DFT results

Cr2OBr2 [Fddd, No. 70]; a learned potential, which relaxed it where DFT didn't; volume after relaxation with a machine-learning potential only: 19.67 Å3/atom; formation energy E_f from a purely MLIP-based relaxation: -1.271 eV atom⁻¹; energy relative to competing phases after MLIP-only relaxation: 90 meV per atom
OsO2 [C2/m, No. 12]; DFT (PBEsol); heat of formation: -0.96 eV atom⁻¹; vs measured: OsO2 (P42/mnm): formation enthalpy -295.8 kJ/mol (298.15 K, solid-electrolyte emf with DSC heat capacity)
L21 SmAu2In; DFT (PBE) (remark: 4f moments left out); magnetic moment: 0.00 μB/atom
CdCrF6 [R-3, No. 148]; DFT (PBE); D_calc: 3.89 g/cm³; energy above the convex hull of competing phases: -42 meV per atom; atomization energy per atom: 3.85 eV atom⁻¹
GeNb2O7 [C2, No. 5]; DFT (r2SCAN); heat of formation: -2.52 eV atom⁻¹
LiHgReO4 [F-43m]; DFT (r2SCAN); D_calc: 5.03 g/cm³; atomization energy per atom: 4.66 eV atom⁻¹
Fe3VO6 [R-3, No. 148]; r²SCAN+U; heat of formation: -1.91 eV atom⁻¹
α-MnSe [Fm-3m], start: HSE06; G0W0 from HSE06; bandgap from single-shot GW on top of HSE06: 2.66 eV; smallest direct QP gap between same-spin bands from one-shot GW on HSE06: 3.24 eV; splitting between majority- and minority-spin conduction band edges in HSE06-based G0W0: 0.00 eV; exchange splitting of the valence band maximum from G0W0 on top of HSE06: 0.00 eV; vs measured: band gap 2.5 eV (NaCl type)
ThCr2Si2-type TlCo2S2 [I4/mmm]; DFT (PBE); magnetic moment: 0.36 μB/atom; vs measured: net moment 0.328 μB/atom (from the saturation magnetisation)
Ca2Pd3Be [P63/mmc, No. 194]; DFT (r2SCAN); heat of formation: -0.60 eV atom⁻¹
LaRu2P2 [I4/mmm, No. 139]; DFT (PBEsol); D_calc: 7.85 g/cm³; Fermi-level density of states: 0.48 per eV per atom
tetragonal LaOF, start: r²SCAN; GW (G0W0 from r²SCAN); calculated VBM–CBM gap: 7.50 eV
CoO(OH) [Pca21, No. 29]; DFT (r2SCAN); magnetic moment: 0.00 μB/atom
Fe3Se4 [P-42m, No. 111]; hybrid DFT (HSE06); calculated minimum vertical gap between the valence and conduction bands: 1.87 eV
CsMg2Cl5 [P-62m, No. 189]; r²SCAN+U+rVV10; D_calc: 2.71 g/cm³
MnBe2 [P63/mmc, No. 194]; DFT (PBE); site magnetic moment (max.): 1.17 μB; net magnetization: 0.00 T; modulus of the electron spin polarization P(EF): 0.0 %; energy gain of the FM state over the most stable alternative spin configuration: -28 meV per magnetic atom
NbBeH7 [I4/mmm]; DFT (r2SCAN); heat of formation: 0.03 eV atom⁻¹
Li2Hg3S4 [Cm]; r²SCAN+rVV10; heat of formation: -0.61 eV atom⁻¹
Cs4Cu3O4 [I-4, No. 82]; r²SCAN+rVV10; site magnetic moment (max.): 0.56 μB; net magnetization: 0.00 T; energy gain of the FM state over the most stable alternative spin configuration: -23.7 meV per magnetic atom
FeZn [P4/mmm]; DFT (r2SCAN); D_calc: 8.05 g/cm³; energy above the convex hull of competing phases: 10 meV per atom; atomization energy per atom: 3.08 eV atom⁻¹; Fermi-level density of states: 0.40 per eV per atom
CuTe [Cmcm]; DFT (r2SCAN); magnetic moment: 0.00 μB/atom
Li2TiSiO5 [P4/nmm], gap: HSE06, wavelength: 589, thickness: 500; r²SCAN with independent particles and HSE06's gap; high-frequency dielectric constant ε∞ in the independent-particle approximation: 3.24
Sc2Cu8Be9 [R-3m, No. 166]; DFT (r2SCAN); D_calc: 5.46 g/cm³; atomization energy per atom: 4.05 eV atom⁻¹; Fermi-level density of states: 0.398 per eV per atom
LuHf2TaO8 [P2]; DFT (r2SCAN); calculated minimum vertical gap between the valence and conduction bands: 4.31 eV
LiScSi [F-43m, No. 216]; r²SCAN+rVV10; D_calc: 2.17 g/cm³; atomization energy per atom: 3.98 eV atom⁻¹
Nb2PtC [P63/mmc, No. 194]; linear response in r²SCAN; r2SCAN electron-phonon coupling strength: 1.12
Fe2CuSi [F-43m, No. 216]; DFT (r2SCAN); heat of formation: -0.07 eV atom⁻¹
LiMgBeH5 [P-1, No. 2]; DFT (r2SCAN); magnetic moment: 0.00 μB/atom
Ba2Rh9In7 [P6mm, No. 183], nonmagnetic calculation; DFT (r2SCAN); D_calc: 8.86 g/cm³; atomization energy per atom: 4.31 eV atom⁻¹; Fermi-level density of states: 0.412 per eV per atom
CoGaS3 [Cmc21, No. 36]; r²SCAN+rVV10; cell volume per atom: 17.4 Å3/atom
Li2MgF4 [P4122]; r²SCAN+rVV10; heat of formation: -3.49 eV atom⁻¹
NiCl3 [P-1, No. 2]; r²SCAN+U+rVV10; D_calc: 3.28 g/cm³; energy above the convex hull of competing phases: 146 meV per atom